With PBE, we obtain for triclinic Fe<sub>3</sub>Sn<sub>2</sub>F<sub>13</sub> (space group P-1, triclinic) a volume of 16.2 Å³ per atom.
With r2SCAN+U, we obtain for Mg4Ni2U2O11 (space group I4/mmm) a volume of 12.5 Å³ per atom.
Calculations on double perovskite La<sub>2</sub>MnTiO<sub>6</sub> with r2SCAN yield a volume of 12.7 Å³ per atom.
Calculations on rhombohedral Na<sub>2</sub>OsNbO<sub>6</sub> (space group R-3, rhombohedral) with r2SCAN yield a volume of 11.5 Å³ per atom.
With r2SCAN+rVV10, we obtain for trigonal chromium sesquisulfide (space group P-31c, trigonal) a volume of 16.9 Å³ per atom.
Calculations on tetragonal TiTa<sub>2</sub>WIr<sub>4</sub> (space group P4/mmm, tetragonal) with PBE yield a volume of 15.6 Å³ per atom.
Calculations on tetragonal NaLi<sub>4</sub>GaS<sub>4</sub> (space group I-4, tetragonal) with HSEsol yield a volume of 18.3 Å³ per atom.
With r2SCAN+rVV10, we obtain for RuReCl6 (space group Pnnm) a volume of 23.2 Å³ per atom.
Calculations on tetragonal Ruddlesden-Popper Sr<sub>3</sub>Hf<sub>2</sub>O<sub>7</sub> with HSE06+D3 yield a volume of 14.3 Å³ per atom.
With r2SCAN, we obtain for hexagonal YMgCu (space group P-62m, hexagonal) a volume of 21.3 Å³ per atom.
With r2SCAN, we obtain for cubic RbKS (space group P-43m, cubic) a volume of 36.5 Å³ per atom.
Calculations on orthorhombic SiPH<sub>6</sub>I (space group Cmc2<sub>1</sub>, orthorhombic) with r2SCAN+D4 yield a volume of 16.7 Å³ per atom.
With r2SCAN, we obtain for BaZnPH (space group P4/nmm) a volume of 20.2 Å³ per atom.
With PBE, we obtain for Ag4Sn3Se5 (space group R-3m) a volume of 25.3 Å³ per atom.
Calculations on rhombohedral Pb<sub>4</sub>Y<sub>3</sub>F<sub>17</sub> (space group R-3, rhombohedral) with r2SCAN+rVV10 yield a volume of 13.7 Å³ per atom.
Measurements on Cu2Se (F-43m) find a volume of 16.60 Å³/atom (diffraction). With r2SCAN+rVV10, we obtain for rhombohedral copper(I) selenide (space group R-3m, rhombohedral) a volume of 16.4 Å³ per atom.
With HSEsol, we obtain for orthorhombic CsCdSb (space group Cmcm, orthorhombic) a volume of 37.3 Å³ per atom.
With r2SCAN+rVV10, we obtain for tetragonal AuInTe<sub>2</sub> (space group P-42m, tetragonal) a volume of 33.2 Å³ per atom.
With r2SCAN, we obtain for LiCoNi2N (space group P4/mmm) a volume of 10.3 Å³ per atom.
With r2SCAN+U, we obtain for CaV2O5 (space group Pmmn) a volume of 12.5 Å³ per atom.
With r2SCAN, we obtain for orthorhombic Sr<sub>2</sub>RuCu<sub>3</sub>As<sub>4</sub> (space group C222, orthorhombic) a volume of 19.7 Å³ per atom.
Calculations on rhombohedral ScTiAsSe<sub>2</sub> (space group R3m, rhombohedral) with PBE+D3 yield a volume of 20.7 Å³ per atom.
With r2SCAN+rVV10, we obtain for tetragonal LaOs<sub>2</sub>Be<sub>2</sub> (space group I4/mmm, tetragonal) a volume of 16.7 Å³ per atom.
In the lab, GeF4 (I-43m) shows a volume of 16.50 Å³/atom (diffraction). With rev-vdW-DF2, we obtain for cubic germanium tetrafluoride (space group I-43m, cubic) a volume of 16.6 Å³ per atom.